r²SCAN run on orthorhombic SrSnO3 (Pnma) finished: κ_lat along the a axis at 300 K from the phonon Boltzmann equation in r2SCAN = 5.01 W/(m K), b-axis κl at T = 300 K obtained by solving the BTE with the r²SCAN functional = 5.02 W/(m K), c-axis lattice thermal conductivity at 300 K from the Boltzmann transport equation with r2SCAN = 4.84 W/(m K), κ-weighted median phonon MFP (r2SCAN, BTE, 300 K) = 29.0 nm, direction-averaged phonon thermal conductivity of the isotopically pure crystal at 300 K from the Boltzmann transport equation with r2SCAN = 4.99 W/(m K), four-phonon scattering rate of heat-carrying phonons normalized to their total rate at 300 K (Boltzmann equation, r2SCAN functional) = 10.0 %; vs experimental value: thermal conductivity = 4.5 W/(m K) (polycrystal, 295 K)
r2SCAN+rVV10 run on Mg3Te2S (Cc) finished: κ_lat along the a axis at 300 K from the phonon Boltzmann equation in r2SCAN = 7.61 W/(m K), b-axis κl at T = 300 K obtained by solving the BTE with the r²SCAN functional = 6.35 W/(m K), c-axis lattice thermal conductivity at 300 K from the Boltzmann transport equation with r2SCAN = 7.42 W/(m K), κ-weighted median phonon MFP (r2SCAN, BTE, 300 K) = 126.3 nm, direction-averaged phonon thermal conductivity of the isotopically pure crystal at 300 K from the Boltzmann transport equation with r2SCAN = 7.34 W/(m K), four-phonon scattering rate of heat-carrying phonons normalized to their total rate at 300 K (Boltzmann equation, r2SCAN functional) = 12.8 %
r²SCAN run on chalcopyrite AgAlSe2 (I-42d) finished: κ_lat along the a axis at 300 K from the phonon Boltzmann equation in r2SCAN = 0.92 W/(m K), b-axis κl at T = 300 K obtained by solving the BTE with the r²SCAN functional = 0.92 W/(m K), c-axis lattice thermal conductivity at 300 K from the Boltzmann transport equation with r2SCAN = 0.72 W/(m K), κ-weighted median phonon MFP (r2SCAN, BTE, 300 K) = 10.2 nm, direction-averaged phonon thermal conductivity of the isotopically pure crystal at 300 K from the Boltzmann transport equation with r2SCAN = 0.86 W/(m K), four-phonon scattering rate of heat-carrying phonons normalized to their total rate at 300 K (Boltzmann equation, r2SCAN functional) = 35.0 %
r²SCAN run on CrUO4 (chromium uranate) (Pbcn) (remark: without scattering by spins) finished: κ_lat along the a axis at 300 K from the phonon Boltzmann equation in r2SCAN = 12.77 W/(m K), b-axis κl at T = 300 K obtained by solving the BTE with the r²SCAN functional = 7.07 W/(m K), c-axis lattice thermal conductivity at 300 K from the Boltzmann transport equation with r2SCAN = 11.51 W/(m K), direction-averaged phonon thermal conductivity of the isotopically pure crystal at 300 K from the Boltzmann transport equation with r2SCAN = 10.50 W/(m K), largest eigenvalue of κ_lat (r2SCAN, phonon BTE, T = 300 K) = 12.77 W/(m K)
r2SCAN+rVV10 run on Ga4GeBi2Se (I-42m) (remark: without scattering by electrons) finished: κ_lat along the a axis at 300 K from the phonon Boltzmann equation in r2SCAN = 6.00 W/(m K), b-axis κl at T = 300 K obtained by solving the BTE with the r²SCAN functional = 6.00 W/(m K), c-axis lattice thermal conductivity at 300 K from the Boltzmann transport equation with r2SCAN = 4.68 W/(m K), direction-averaged phonon thermal conductivity of the isotopically pure crystal at 300 K from the Boltzmann transport equation with r2SCAN = 5.60 W/(m K), largest eigenvalue of κ_lat (r2SCAN, phonon BTE, T = 300 K) = 6.00 W/(m K)
r²SCAN run on chalcopyrite AgInS2 (I-42d) finished: κ_lat along the a axis at 300 K from the phonon Boltzmann equation in r2SCAN = 0.94 W/(m K), b-axis κl at T = 300 K obtained by solving the BTE with the r²SCAN functional = 0.94 W/(m K), c-axis lattice thermal conductivity at 300 K from the Boltzmann transport equation with r2SCAN = 0.98 W/(m K), κ-weighted median phonon MFP (r2SCAN, BTE, 300 K) = 18.3 nm, direction-averaged phonon thermal conductivity of the isotopically pure crystal at 300 K from the Boltzmann transport equation with r2SCAN = 0.96 W/(m K), four-phonon scattering rate of heat-carrying phonons normalized to their total rate at 300 K (Boltzmann equation, r2SCAN functional) = 38.1 %
r²SCAN run on Cu3PSe2S2 (Pmn21) finished: κ_lat along the a axis at 300 K from the phonon Boltzmann equation in r2SCAN = 2.63 W/(m K), b-axis κl at T = 300 K obtained by solving the BTE with the r²SCAN functional = 2.20 W/(m K), c-axis lattice thermal conductivity at 300 K from the Boltzmann transport equation with r2SCAN = 3.01 W/(m K), κ-weighted median phonon MFP (r2SCAN, BTE, 300 K) = 104.1 nm, direction-averaged phonon thermal conductivity of the isotopically pure crystal at 300 K from the Boltzmann transport equation with r2SCAN = 2.63 W/(m K), four-phonon scattering rate of heat-carrying phonons normalized to their total rate at 300 K (Boltzmann equation, r2SCAN functional) = 10.8 %
r2SCAN+rVV10 run on defect chalcopyrite cadmium aluminum selenide (I-4) finished: κ_lat along the a axis at 300 K from the phonon Boltzmann equation in r2SCAN = 4.71 W/(m K), b-axis κl at T = 300 K obtained by solving the BTE with the r²SCAN functional = 4.71 W/(m K), c-axis lattice thermal conductivity at 300 K from the Boltzmann transport equation with r2SCAN = 4.85 W/(m K), κ-weighted median phonon MFP (r2SCAN, BTE, 300 K) = 92.7 nm, direction-averaged phonon thermal conductivity of the isotopically pure crystal at 300 K from the Boltzmann transport equation with r2SCAN = 4.85 W/(m K), four-phonon scattering rate of heat-carrying phonons normalized to their total rate at 300 K (Boltzmann equation, r2SCAN functional) = 8.6 %
r2SCAN+rVV10 run on monoclinic germanium arsenide finished: κ_lat along the a axis at 300 K from the phonon Boltzmann equation in r2SCAN = 4.97 W/(m K), b-axis κl at T = 300 K obtained by solving the BTE with the r²SCAN functional = 29.38 W/(m K), c-axis lattice thermal conductivity at 300 K from the Boltzmann transport equation with r2SCAN = 6.52 W/(m K), κ-weighted median phonon MFP (r2SCAN, BTE, 300 K) = 86.9 nm, direction-averaged phonon thermal conductivity of the isotopically pure crystal at 300 K from the Boltzmann transport equation with r2SCAN = 15.11 W/(m K), four-phonon scattering rate of heat-carrying phonons normalized to their total rate at 300 K (Boltzmann equation, r2SCAN functional) = 7.0 %
r2SCAN+rVV10 run on PdTeCl2 (P-1) finished: κ_lat along the a axis at 300 K from the phonon Boltzmann equation in r2SCAN = 2.44 W/(m K), b-axis κl at T = 300 K obtained by solving the BTE with the r²SCAN functional = 2.96 W/(m K), c-axis lattice thermal conductivity at 300 K from the Boltzmann transport equation with r2SCAN = 1.13 W/(m K), κ-weighted median phonon MFP (r2SCAN, BTE, 300 K) = 16.1 nm, direction-averaged phonon thermal conductivity of the isotopically pure crystal at 300 K from the Boltzmann transport equation with r2SCAN = 2.18 W/(m K), four-phonon scattering rate of heat-carrying phonons normalized to their total rate at 300 K (Boltzmann equation, r2SCAN functional) = 9.0 %
r²SCAN run on Li2MgCl4 (Imma) finished: κ_lat along the a axis at 300 K from the phonon Boltzmann equation in r2SCAN = 1.98 W/(m K), b-axis κl at T = 300 K obtained by solving the BTE with the r²SCAN functional = 3.08 W/(m K), c-axis lattice thermal conductivity at 300 K from the Boltzmann transport equation with r2SCAN = 1.96 W/(m K), κ-weighted median phonon MFP (r2SCAN, BTE, 300 K) = 16.1 nm, direction-averaged phonon thermal conductivity of the isotopically pure crystal at 300 K from the Boltzmann transport equation with r2SCAN = 2.36 W/(m K), four-phonon scattering rate of heat-carrying phonons normalized to their total rate at 300 K (Boltzmann equation, r2SCAN functional) = 11.9 %
r2SCAN+rVV10 run on La3YSe6 (R-3) finished: κ_lat along the a axis at 300 K from the phonon Boltzmann equation in r2SCAN = 2.31 W/(m K), b-axis κl at T = 300 K obtained by solving the BTE with the r²SCAN functional = 2.31 W/(m K), c-axis lattice thermal conductivity at 300 K from the Boltzmann transport equation with r2SCAN = 1.79 W/(m K), κ-weighted median phonon MFP (r2SCAN, BTE, 300 K) = 44.8 nm, direction-averaged phonon thermal conductivity of the isotopically pure crystal at 300 K from the Boltzmann transport equation with r2SCAN = 2.15 W/(m K), four-phonon scattering rate of heat-carrying phonons normalized to their total rate at 300 K (Boltzmann equation, r2SCAN functional) = 7.0 %
r²SCAN run on ThW2O8 (thorium tungstate) (C2/c) finished: κ_lat along the a axis at 300 K from the phonon Boltzmann equation in r2SCAN = 1.05 W/(m K), b-axis κl at T = 300 K obtained by solving the BTE with the r²SCAN functional = 0.83 W/(m K), c-axis lattice thermal conductivity at 300 K from the Boltzmann transport equation with r2SCAN = 1.02 W/(m K), κ-weighted median phonon MFP (r2SCAN, BTE, 300 K) = 2.0 nm, direction-averaged phonon thermal conductivity of the isotopically pure crystal at 300 K from the Boltzmann transport equation with r2SCAN = 1.01 W/(m K), four-phonon scattering rate of heat-carrying phonons normalized to their total rate at 300 K (Boltzmann equation, r2SCAN functional) = 41.4 %
r²SCAN run on ZnSnSbP (Cc) finished: κ_lat along the a axis at 300 K from the phonon Boltzmann equation in r2SCAN = 13.35 W/(m K), b-axis κl at T = 300 K obtained by solving the BTE with the r²SCAN functional = 13.03 W/(m K), c-axis lattice thermal conductivity at 300 K from the Boltzmann transport equation with r2SCAN = 13.45 W/(m K), κ-weighted median phonon MFP (r2SCAN, BTE, 300 K) = 171.6 nm, direction-averaged phonon thermal conductivity of the isotopically pure crystal at 300 K from the Boltzmann transport equation with r2SCAN = 14.04 W/(m K), four-phonon scattering rate of heat-carrying phonons normalized to their total rate at 300 K (Boltzmann equation, r2SCAN functional) = 13.0 %
r²SCAN run on MgBe2As2 (P-3m1) finished: κ_lat along the a axis at 300 K from the phonon Boltzmann equation in r2SCAN = 13.38 W/(m K), b-axis κl at T = 300 K obtained by solving the BTE with the r²SCAN functional = 13.38 W/(m K), c-axis lattice thermal conductivity at 300 K from the Boltzmann transport equation with r2SCAN = 8.27 W/(m K), κ-weighted median phonon MFP (r2SCAN, BTE, 300 K) = 23.4 nm, direction-averaged phonon thermal conductivity of the isotopically pure crystal at 300 K from the Boltzmann transport equation with r2SCAN = 11.80 W/(m K), four-phonon scattering rate of heat-carrying phonons normalized to their total rate at 300 K (Boltzmann equation, r2SCAN functional) = 13.9 %
r²SCAN run on wurtzstannite copper cadmium germanium sulfide finished: κ_lat along the a axis at 300 K from the phonon Boltzmann equation in r2SCAN = 4.86 W/(m K), b-axis κl at T = 300 K obtained by solving the BTE with the r²SCAN functional = 3.77 W/(m K), c-axis lattice thermal conductivity at 300 K from the Boltzmann transport equation with r2SCAN = 4.74 W/(m K), κ-weighted median phonon MFP (r2SCAN, BTE, 300 K) = 146.7 nm, direction-averaged phonon thermal conductivity of the isotopically pure crystal at 300 K from the Boltzmann transport equation with r2SCAN = 4.52 W/(m K), four-phonon scattering rate of heat-carrying phonons normalized to their total rate at 300 K (Boltzmann equation, r2SCAN functional) = 15.6 %
r2SCAN+rVV10 run on Cu2ZnGeTeS3 (Cm) finished: κ_lat along the a axis at 300 K from the phonon Boltzmann equation in r2SCAN = 7.91 W/(m K), b-axis κl at T = 300 K obtained by solving the BTE with the r²SCAN functional = 6.10 W/(m K), c-axis lattice thermal conductivity at 300 K from the Boltzmann transport equation with r2SCAN = 6.90 W/(m K), κ-weighted median phonon MFP (r2SCAN, BTE, 300 K) = 142.9 nm, direction-averaged phonon thermal conductivity of the isotopically pure crystal at 300 K from the Boltzmann transport equation with r2SCAN = 6.97 W/(m K), four-phonon scattering rate of heat-carrying phonons normalized to their total rate at 300 K (Boltzmann equation, r2SCAN functional) = 13.8 %
r2SCAN+rVV10 run on CdBe4Te5 (I-4m2) finished: κ_lat along the a axis at 300 K from the phonon Boltzmann equation in r2SCAN = 13.61 W/(m K), b-axis κl at T = 300 K obtained by solving the BTE with the r²SCAN functional = 13.61 W/(m K), c-axis lattice thermal conductivity at 300 K from the Boltzmann transport equation with r2SCAN = 5.11 W/(m K), κ-weighted median phonon MFP (r2SCAN, BTE, 300 K) = 52.3 nm, direction-averaged phonon thermal conductivity of the isotopically pure crystal at 300 K from the Boltzmann transport equation with r2SCAN = 11.81 W/(m K), four-phonon scattering rate of heat-carrying phonons normalized to their total rate at 300 K (Boltzmann equation, r2SCAN functional) = 11.4 %
r²SCAN run on BiPtS (P213) (remark: without scattering by electrons; metallic, and in good metals electrons carry most of the heat; the lattice part leaves out scattering by electrons, so may be too high) finished: κ_lat along the a axis at 300 K from the phonon Boltzmann equation in r2SCAN = 2.16 W/(m K), b-axis κl at T = 300 K obtained by solving the BTE with the r²SCAN functional = 2.16 W/(m K), c-axis lattice thermal conductivity at 300 K from the Boltzmann transport equation with r2SCAN = 2.16 W/(m K), direction-averaged phonon thermal conductivity of the isotopically pure crystal at 300 K from the Boltzmann transport equation with r2SCAN = 2.17 W/(m K), largest eigenvalue of κ_lat (r2SCAN, phonon BTE, T = 300 K) = 2.16 W/(m K)
r2SCAN+rVV10 run on Ba2SrThTe7 (Imm2) finished: κ_lat along the a axis at 300 K from the phonon Boltzmann equation in r2SCAN = 0.63 W/(m K), b-axis κl at T = 300 K obtained by solving the BTE with the r²SCAN functional = 0.47 W/(m K), c-axis lattice thermal conductivity at 300 K from the Boltzmann transport equation with r2SCAN = 0.52 W/(m K), κ-weighted median phonon MFP (r2SCAN, BTE, 300 K) = 9.1 nm, direction-averaged phonon thermal conductivity of the isotopically pure crystal at 300 K from the Boltzmann transport equation with r2SCAN = 0.54 W/(m K), four-phonon scattering rate of heat-carrying phonons normalized to their total rate at 300 K (Boltzmann equation, r2SCAN functional) = 17.8 %
r²SCAN run on Cu2InAlO4 (P-3m1) finished: κ_lat along the a axis at 300 K from the phonon Boltzmann equation in r2SCAN = 12.07 W/(m K), b-axis κl at T = 300 K obtained by solving the BTE with the r²SCAN functional = 12.07 W/(m K), c-axis lattice thermal conductivity at 300 K from the Boltzmann transport equation with r2SCAN = 21.32 W/(m K), κ-weighted median phonon MFP (r2SCAN, BTE, 300 K) = 68.5 nm, direction-averaged phonon thermal conductivity of the isotopically pure crystal at 300 K from the Boltzmann transport equation with r2SCAN = 15.36 W/(m K), four-phonon scattering rate of heat-carrying phonons normalized to their total rate at 300 K (Boltzmann equation, r2SCAN functional) = 13.0 %
r²SCAN run on K2Zn3SiAs4 (C222) finished: κ_lat along the a axis at 300 K from the phonon Boltzmann equation in r2SCAN = 1.79 W/(m K), b-axis κl at T = 300 K obtained by solving the BTE with the r²SCAN functional = 0.61 W/(m K), c-axis lattice thermal conductivity at 300 K from the Boltzmann transport equation with r2SCAN = 1.72 W/(m K), κ-weighted median phonon MFP (r2SCAN, BTE, 300 K) = 11.4 nm, direction-averaged phonon thermal conductivity of the isotopically pure crystal at 300 K from the Boltzmann transport equation with r2SCAN = 1.38 W/(m K), four-phonon scattering rate of heat-carrying phonons normalized to their total rate at 300 K (Boltzmann equation, r2SCAN functional) = 12.2 %
r²SCAN run on LaGaOSe2 (Pca21) finished: κ_lat along the a axis at 300 K from the phonon Boltzmann equation in r2SCAN = 4.47 W/(m K), b-axis κl at T = 300 K obtained by solving the BTE with the r²SCAN functional = 2.06 W/(m K), c-axis lattice thermal conductivity at 300 K from the Boltzmann transport equation with r2SCAN = 5.25 W/(m K), κ-weighted median phonon MFP (r2SCAN, BTE, 300 K) = 31.7 nm, direction-averaged phonon thermal conductivity of the isotopically pure crystal at 300 K from the Boltzmann transport equation with r2SCAN = 3.99 W/(m K), four-phonon scattering rate of heat-carrying phonons normalized to their total rate at 300 K (Boltzmann equation, r2SCAN functional) = 6.4 %
r²SCAN run on Rh2UO6 (P42/mnm) finished: κ_lat along the a axis at 300 K from the phonon Boltzmann equation in r2SCAN = 21.01 W/(m K), b-axis κl at T = 300 K obtained by solving the BTE with the r²SCAN functional = 21.01 W/(m K), c-axis lattice thermal conductivity at 300 K from the Boltzmann transport equation with r2SCAN = 23.45 W/(m K), κ-weighted median phonon MFP (r2SCAN, BTE, 300 K) = 78.4 nm, direction-averaged phonon thermal conductivity of the isotopically pure crystal at 300 K from the Boltzmann transport equation with r2SCAN = 21.90 W/(m K), four-phonon scattering rate of heat-carrying phonons normalized to their total rate at 300 K (Boltzmann equation, r2SCAN functional) = 2.9 %
r2SCAN+rVV10 run on Cd2BeTe3 (Cc) finished: κ_lat along the a axis at 300 K from the phonon Boltzmann equation in r2SCAN = 4.24 W/(m K), b-axis κl at T = 300 K obtained by solving the BTE with the r²SCAN functional = 3.99 W/(m K), c-axis lattice thermal conductivity at 300 K from the Boltzmann transport equation with r2SCAN = 4.00 W/(m K), κ-weighted median phonon MFP (r2SCAN, BTE, 300 K) = 181.2 nm, direction-averaged phonon thermal conductivity of the isotopically pure crystal at 300 K from the Boltzmann transport equation with r2SCAN = 4.19 W/(m K), four-phonon scattering rate of heat-carrying phonons normalized to their total rate at 300 K (Boltzmann equation, r2SCAN functional) = 16.9 %
r²SCAN run on M'-type lutetium tantalate finished: κ_lat along the a axis at 300 K from the phonon Boltzmann equation in r2SCAN = 5.54 W/(m K), b-axis κl at T = 300 K obtained by solving the BTE with the r²SCAN functional = 2.99 W/(m K), c-axis lattice thermal conductivity at 300 K from the Boltzmann transport equation with r2SCAN = 5.82 W/(m K), κ-weighted median phonon MFP (r2SCAN, BTE, 300 K) = 12.3 nm, direction-averaged phonon thermal conductivity of the isotopically pure crystal at 300 K from the Boltzmann transport equation with r2SCAN = 4.81 W/(m K), four-phonon scattering rate of heat-carrying phonons normalized to their total rate at 300 K (Boltzmann equation, r2SCAN functional) = 7.9 %
r²SCAN run on K2MnCr2S6 (C2/m) (remark: without scattering by spins) finished: κ_lat along the a axis at 300 K from the phonon Boltzmann equation in r2SCAN = 6.26 W/(m K), b-axis κl at T = 300 K obtained by solving the BTE with the r²SCAN functional = 5.49 W/(m K), c-axis lattice thermal conductivity at 300 K from the Boltzmann transport equation with r2SCAN = 2.05 W/(m K), direction-averaged phonon thermal conductivity of the isotopically pure crystal at 300 K from the Boltzmann transport equation with r2SCAN = 4.53 W/(m K), largest eigenvalue of κ_lat (r2SCAN, phonon BTE, T = 300 K) = 6.26 W/(m K)
r²SCAN run on BaGeTeO6 (P312) finished: κ_lat along the a axis at 300 K from the phonon Boltzmann equation in r2SCAN = 10.01 W/(m K), b-axis κl at T = 300 K obtained by solving the BTE with the r²SCAN functional = 10.01 W/(m K), c-axis lattice thermal conductivity at 300 K from the Boltzmann transport equation with r2SCAN = 4.52 W/(m K), κ-weighted median phonon MFP (r2SCAN, BTE, 300 K) = 27.3 nm, direction-averaged phonon thermal conductivity of the isotopically pure crystal at 300 K from the Boltzmann transport equation with r2SCAN = 8.32 W/(m K), four-phonon scattering rate of heat-carrying phonons normalized to their total rate at 300 K (Boltzmann equation, r2SCAN functional) = 6.5 %
r2SCAN+D4 run on SiTe (silicon monotelluride) (Cmc21) finished: κ_lat along the a axis at 300 K from the phonon Boltzmann equation in r2SCAN = 13.60 W/(m K), b-axis κl at T = 300 K obtained by solving the BTE with the r²SCAN functional = 1.34 W/(m K), c-axis lattice thermal conductivity at 300 K from the Boltzmann transport equation with r2SCAN = 14.19 W/(m K), four-phonon scattering rate of heat-carrying phonons normalized to their total rate at 300 K (Boltzmann equation, r2SCAN functional) = 10.0 %, κ-weighted median phonon MFP (r2SCAN, BTE, 300 K) = 28.4 nm, direction-averaged phonon thermal conductivity of the isotopically pure crystal at 300 K from the Boltzmann transport equation with r2SCAN = 10.19 W/(m K)
r²SCAN run on ZnAlAsS (R3m) finished: κ_lat along the a axis at 300 K from the phonon Boltzmann equation in r2SCAN = 17.56 W/(m K), b-axis κl at T = 300 K obtained by solving the BTE with the r²SCAN functional = 17.56 W/(m K), c-axis lattice thermal conductivity at 300 K from the Boltzmann transport equation with r2SCAN = 17.53 W/(m K), κ-weighted median phonon MFP (r2SCAN, BTE, 300 K) = 181.3 nm, direction-averaged phonon thermal conductivity of the isotopically pure crystal at 300 K from the Boltzmann transport equation with r2SCAN = 18.10 W/(m K), four-phonon scattering rate of heat-carrying phonons normalized to their total rate at 300 K (Boltzmann equation, r2SCAN functional) = 11.5 %
r²SCAN run on Na3SbO4 (P2/c) finished: κ_lat along the a axis at 300 K from the phonon Boltzmann equation in r2SCAN = 3.30 W/(m K), b-axis κl at T = 300 K obtained by solving the BTE with the r²SCAN functional = 2.63 W/(m K), c-axis lattice thermal conductivity at 300 K from the Boltzmann transport equation with r2SCAN = 4.07 W/(m K), κ-weighted median phonon MFP (r2SCAN, BTE, 300 K) = 19.5 nm, direction-averaged phonon thermal conductivity of the isotopically pure crystal at 300 K from the Boltzmann transport equation with r2SCAN = 3.33 W/(m K), four-phonon scattering rate of heat-carrying phonons normalized to their total rate at 300 K (Boltzmann equation, r2SCAN functional) = 18.9 %
r²SCAN run on TlYP2Se6 (P21) finished: κ_lat along the a axis at 300 K from the phonon Boltzmann equation in r2SCAN = 0.60 W/(m K), b-axis κl at T = 300 K obtained by solving the BTE with the r²SCAN functional = 0.63 W/(m K), c-axis lattice thermal conductivity at 300 K from the Boltzmann transport equation with r2SCAN = 0.32 W/(m K), κ-weighted median phonon MFP (r2SCAN, BTE, 300 K) = 21.7 nm, direction-averaged phonon thermal conductivity of the isotopically pure crystal at 300 K from the Boltzmann transport equation with r2SCAN = 0.52 W/(m K), four-phonon scattering rate of heat-carrying phonons normalized to their total rate at 300 K (Boltzmann equation, r2SCAN functional) = 16.7 %